Computed values

r2SCAN run on B1 lithium chloride finished: ion-clamped dielectric constant = 2.82; vs expt.: electronic permittivity = 2.7 (rocksalt, long-wavelength electronic)
PBE run on spinel sodium molybdate finished: ion-clamped dielectric constant = 2.86
HSE06+D3 run on tetragonal cadmium diphosphide finished: ion-clamped dielectric constant = 8.20; vs expt.: CdP2 (tetragonal): electronic permittivity = 8.1 (single crystal, in the basal plane, 300 K, infrared reflectivity oscillator fit)
HSE06+D3 run on Mg4Nb2O9 in P-3c1 finished: ion-clamped dielectric constant = 3.64
HSE06 run on barium manganite in P6₃mc, #186, lattice parameters and atomic positions from r2SCAN+U (remark: on the structure from r²SCAN+U) finished: ion-clamped dielectric constant = 4.54
B3LYP run on Ca2MgSi2O7 in P-421m finished: ion-clamped dielectric constant = 2.63
r2SCAN run on 1:2 ordered perovskite barium magnesium niobate, r2SCAN+rVV10 optimized structure finished: ion-clamped dielectric constant = 4.50
LDA run on strontium gallate in P2₁/c, #14 finished: ion-clamped dielectric constant = 3.45
PBE0 run on MgTe₂O₅ in Pbcn, #60 finished: ion-clamped dielectric constant = 3.85
PBE+D3 run on HoFeO3 in Pnma finished: ion-clamped dielectric constant = 12.5
PBE0 run on gallium arsenide finished: ion-clamped dielectric constant = 10.7; vs expt.: electronic permittivity = 10.89 (300 K)
HSE06 run on barium gadolinium niobate in I4/m, #87, r2SCAN+rVV10 optimized structure (remark: on the structure from r²SCAN+rVV10) finished: ion-clamped dielectric constant = 4.28
r2SCAN run on trirutile-type magnesium tantalate, r2SCAN+rVV10 optimized structure finished: ion-clamped dielectric constant = 4.69
r²SCAN with spin-orbit coupling run on α-tin monosulfide, r2SCAN+rVV10 optimized structure (remark: by independent particles and with the shift to HSE06's gap) finished: ion-clamped dielectric constant = 12.2; vs expt.: electronic permittivity = 19 (single crystal, along b, 300 K, oscillator fit to polarised far-infrared reflectivity)
revPBE+D3 run on LiFePO4 in Pnma (remark: D3 may have made this false) finished: ion-clamped dielectric constant = 3.70
BLYP run on barium pentatitanate in P2₁/c, #14 finished: ion-clamped dielectric constant = 5.72
RPBE run on cubic rubidium manganese fluoride finished: ion-clamped dielectric constant = 2.50; vs expt.: electronic permittivity = 2.1 (300 K, infrared reflectivity)
PBE run on perovskite potassium zinc fluoride in Pm3̄m, #221 finished: ion-clamped dielectric constant = 2.37; vs expt.: electronic permittivity = 2.17 (single crystal, infrared reflectivity at room temperature)
PBE0 run on copper metaborate CuB₂O₄ finished: ion-clamped dielectric constant = 3.13
PBEsol+U run on monoclinic nickel tungstate (remark: on the crystal relaxed again in that, with a U of 6.2 eV on Ni and 6.2 eV on W) finished: ion-clamped dielectric constant = 5.44
r2SCAN run on rock-salt LiBr in Fm-3m finished: ion-clamped dielectric constant = 3.21; vs expt.: electronic permittivity = 3.2 (table mostly at 300 K)
LDA run on Sr₅Nb₄O₁₅ in P3̄c1, #165 finished: ion-clamped dielectric constant = 4.98
PBE0 run on BaTm₂ZnO₅ in Pnma, #62 finished: ion-clamped dielectric constant = 3.93
HSEsol run on Be2SiO4 in R-3 finished: ion-clamped dielectric constant = 2.72
HSE06+D3 run on PrAlO3 in R-3c finished: ion-clamped dielectric constant = 4.13
HSE06 run on wurtzite ZnO in P63mc finished: ion-clamped dielectric constant = 3.74; vs expt.: electronic permittivity = 3.76
B3LYP run on C in Fd-3m finished: ion-clamped dielectric constant = 5.51; vs expt.: electronic permittivity = 5.9 (diamond)
LDA run on chalcopyrite ZnSnP2 in I-42d finished: ion-clamped dielectric constant = 12.7; vs expt.: electronic permittivity = 8.08 (chalcopyrite, 300 K)
HSEsol run on barium titanium germanate in Cmm2, #35 finished: ion-clamped dielectric constant = 3.15
revPBE run on spinel CoCr2O4 in Fd-3m finished: ion-clamped dielectric constant = 10.7
RPBE run on gallium phosphide finished: ion-clamped dielectric constant = 10.5; vs expt.: electronic permittivity = 9.11
r²SCAN with independent particles and r²SCAN's gap run on alpha-bismuth triborate, at the r2SCAN geometry finished: ion-clamped dielectric constant = 3.45; vs expt.: electronic permittivity = 2.9 (monoclinic, single crystal, along b, 300 K, polarized IR reflectivity)